Calculated properties

crystal; space group; case; experiment; functional; remark; result
trigonal ordered WSe1.75Te0.25; P3m1; -2.4% biaxial strain parallel to (0001); -; GFN1-xTB (tight binding); without LO-TO splitting; top zone-centre optical mode 319 cm⁻¹
hexagonal ordered Si0.25Ge0.75; P-6m2; -; -; DFT-PBEsol; -; "lattice parameter a 3.966 Å; unit-cell parameter c 13.02 Å; density 4.608 g cm⁻³; average nearest-neighbor distance ⟨dNN⟩ 2.418 Å; distance from germanium to the closest atom in its first coordination shell 2.422 Å; maximum distance from Ge to its first-shell neighbors 2.472 Å"
cementite-type Cr3C; -; -; -; DFT-PBEsol; -; density of states within about 0.4 eV of the Fermi energy 0.846 states/eV per atom
rock salt NaF; Fm-3m; -; volume = 12.44 Å³/atom (303 K, diffraction); DFT-PBEsol; -; volume 12.5 Å³/atom